DFT (PBE) run on lanthanum tantalate (LaTaO4) (space group P-4m2), using the YTaO4 cell parameters finished: computed band gap = 1.6 eV
HSE06@PBE run on SnHfGe2O8 (space group I-4), uniaxially strained by +1.6% along [001] finished: computed band gap = 4.1 eV
DFT (PBEsol) run on CdZn3O4 (space group P3m1) (remark: doubtful: the gap is so narrow that the bands may be crossed or inverted) finished: computed band gap = 0.1 eV [experiment: CdZn3O4 (alloy, P63mc): band gap = 2.46 eV (film, near-band-edge luminescence)]
DFT (PBEsol) run on Ti3VB4 (space group Pm) finished: computed band gap = 0.0 eV
r²SCAN0 run on SnSiC2 (space group P-4m2), using the GeSiC2 cell parameters finished: computed band gap = 2.8 eV
PBE0@PBE run on SnGe2N4 (space group P2_1/m), -1.5% biaxial strain in (100), no Poisson relaxation finished: computed band gap = 3.5 eV
LDA (VWN) run on SnGeSeTe (space group R3m), +1% biaxial strain in the (11-20) plane finished: computed band gap = 0.3 eV
DFT-LDA run on AuTlAsCl (space group P3m1), at 1 GPa finished: computed band gap = 0.0 eV
HSE06@PBE run on InGaAlAs3 (space group Cm), -0.5% uniaxial strain along [001] finished: computed band gap = 1.3 eV
HSE06@PBE run on ZrHfSi2O8 (space group I-4m2), pressurized to 6 GPa finished: computed band gap = 7.1 eV
DFT (r2SCAN) run on Mo4SSe7 (space group P3m1) finished: computed band gap = 0.7 eV
MS2 run on Ga2CS (space group R3m) finished: computed band gap = 1.1 eV
HSE06@PBE run on SnGe2O6 (space group C2/c), -0.5% (001) biaxial strain finished: computed band gap = 4.1 eV
HSE06@PBE run on Ga6P5As (space group P-4m2), +0.5% uniaxial strain along [100] finished: computed band gap = 2.1 eV
PBE+D3 run on Mg2Li2CO (space group R3m), pressurized to 3 GPa finished: computed band gap = 0.0 eV
GLLB-SC run on Cd2ZnSeTe2 (space group Imm2), +1% biaxial strain in the (100) plane finished: computed band gap = 1.0 eV